Simulation summary

- A-La<sub>2</sub>O<sub>3</sub>, erbium dopant on a lanthanum site (ErLa), 1 in 18: HSE06 (remark: doubtful) theoretical widest gap near the Fermi level 5.305 eV [expt.: undoped La2O3 (P-3m1): band gap 6.0 eV]
- LaPd2GaGe (P4/nmm), (100)-oriented surface, thickness t = 8.6 Å: r²SCAN+rVV10 work function 4.0 eV
- WMoSiGe3 (Cm), (010) surface, 8.2 Å film: r2SCAN surface energy 2.2 J/m2
- wolframite-type MgMoO<sub>4</sub>, cadmium dopant on a molybdenum site (CdMo), 1 in 4: r2SCAN net spin moment of the cell 4 μB, largest spin moment on one atom 0.895 μB
- Au<sub>2</sub>Pt<sub>7</sub> (P-31m): PBEsol (remark: without LO-TO splitting) highest zone-center phonon 167 cm-1
- InGa3Al2N6 (P31m), (10-10) surface, 9.6 Å film: MVS ionization potential 6.3 eV
- As<sub>2</sub>CoO<sub>6</sub> (P-31m): r²SCAN+rVV10 (remark: not the ground state) largest spin moment on one atom 2.708 μB [expt.: ordered moment 2.66 μB (for Co, low-temperature neutron powder diffraction)]
- B2 FeSi: PBEsol+DMFT largest lasting moment of a d shell in the paramagnet 0.116 μB, largest instantaneous moment of a d shell 1.553 μB
- NiO<sub>8</sub>Pt<sub>3</sub> (R-3m): HISS electron effective mass 1.87 m_e
- AgCu<sub>2</sub>Ru, (11-20)-oriented slab, about 8 Å thick, with Pt for the outermost Ag: r2SCAN density of states within about 0.2 eV of the Fermi level 0.739 states/eV per atom
- Ti3PdNi2 (P4/mmm): rMS-RPBEl theoretical band gap 0.0 eV
- AgSc<sub>4</sub>Zr(101) surface (P4/mmm), 9.3 Å film: r2SCAN mean distance to the nearest neighbour 2.975 Å, distance between the film's outermost nuclei 8.214 Å, shortest distance between two atoms 2.852 Å
- Sc2ZnAl3 (Pmm2), neutral Zn vacancy, 36-atom cell: r²SCAN+rVV10 density of states within about 0.4 eV of the Fermi level 0.507 states/eV per atom
- MnNb<sub>2</sub>S<sub>4</sub>Se<sub>2</sub> (P3m1), titanium dopant on a niobium site (TiNb) (site 2 of 2), 1 in 8: rVV10 (remark: not the ground state; doubtful: the cells may differ in a second way, such as a distortion that only some of them made, so their differences needn't come from the stated change) density of states within about 0.4 eV of the Fermi level 0.594 states/eV per atom, spin polarisation near the Fermi level -1.72 %, net spin moment of the cell 12.01 μB, largest spin moment on one atom 2.589 μB
- Al<sub>3</sub>Mo<sub>5</sub> (C2/c), chromium dopant on a molybdenum site (CrMo) (14-fold site), 1 in 20: HSE06 density of states within about 0.4 eV of the Fermi level 0.451 states/eV per atom
- MgRh<sub>2</sub>Si (P4/mmm), neutral rhodium-on-silicon antisite (RhSi), 32-atom cell: LDA density of states within about 0.4 eV of the Fermi level 0.403 states/eV per atom
- NbS<sub>3</sub>Se<sub>3</sub>W<sub>2</sub> (P3m1), neutral sulfur vacancy (VS) (site 3 of 3), 36-atom cell: r²SCAN+rVV10 mean outward shift of the defect site's first shell of neighbours -0.046 Å, largest shift of a host atom 0.062 Å
- FeGeTa(11-20) surface (P6<sub>3</sub>mc), 8.1 Å film: HSEsol (remark: doubtful: it includes the strain energy of another functional's geometry) surface energy 1.9 J/m2
- Al<sub>2</sub>As<sub>2</sub>Ga<sub>5</sub>N<sub>5</sub> (Cm): r2SCAN volume 14 Å³/atom
- Cu<sub>2</sub>Ga<sub>2</sub>YZr (P-6m2): r2SCAN density of states within about 0.2 eV of the Fermi level 0.764 states/eV per atom
- Cu<sub>7</sub>Ni<sub>5</sub> (P3m1): SevenNet-0 (machine-learned potential) formation energy 0.0 eV/atom
- ordered TaW<sub>4.5</sub>Mo<sub>0.5</sub> (P-3m1): PET-MAD-S 1.6 (machine-learned potential) elastic constant C44 110.4 GPa, Poisson's ratio (Hill average) 0.282, longitudinal speed of sound in a polycrystal 4.479 km/s, transverse speed of sound in a polycrystal 2.468 km/s, elastic Debye temperature 323.6 K
- BaMnFeAs2 (I-4m2), (100) surface, 3.9 Å film: r2SCAN (remark: doubtful) density of states within about 0.2 eV of the Fermi level 0.318 states/eV per atom, spin polarisation near the Fermi level 41.82 %
- Mg<sub>2</sub>SiTe<sub>4</sub> (I-42m), bismuth dopant on a silicon site (BiSi), 1 in 8: optB88-vdW net spin moment of the cell 0.996 μB, largest spin moment on one atom 0.173 μB
- GeLu<sub>2</sub>O<sub>7</sub>Sn (Imma): TASK electron effective mass 0.37 m_e
- GeBiTe3 (P-1), neutral Te vacancy (3-fold site), 30-atom cell: r²SCAN+rVV10 density of states within about 0.4 eV of the Fermi level 0.416 states/eV per atom
- Mg3Y2Si3N8 (Pm), Sb substituting for Si (site 2 of 2), 1 in 6: HSE06 substitution energy 5.9 eV
- GeSc<sub>2</sub>Se (R-3m), neutral boron interstitial (B<sub>i</sub>), 28-atom cell, from the pure elements: LDA (remark: doubtful: it includes the strain energy of another functional's geometry) formation energy 0.6 eV
- N<sub>3</sub>WY(001) surface (Cmcm), 12.0 Å film: r2SCAN electron affinity 4.8 eV
- Ba2ScTaO6 (P4/mmm), neutral Ta interstitial, 30-atom cell, from the pure elements: SevenNet-l3i5 (machine-learned potential) (remark: doubtful: a label or description may not fit the structure that was computed) formation energy 6.5 eV
- Ba<sub>6</sub>HfO<sub>8</sub> (Fm-3m), neutral native oxygen interstitial (O<sub>i</sub>), 30-atom cell: r2SCAN largest shift of a host atom 0.163 Å
- Ga<sub>4</sub>La<sub>3</sub>Pd<sub>4</sub> (Immm): PBEsol density of states within about 0.4 eV of the Fermi level 0.750 states/eV per atom, shear modulus (Hill average) 21.43 GPa, Young's modulus (Hill average) 59.56 GPa, Poisson's ratio (Hill average) 0.390, longitudinal speed of sound in a polycrystal 3.813 km/s, transverse speed of sound in a polycrystal 1.621 km/s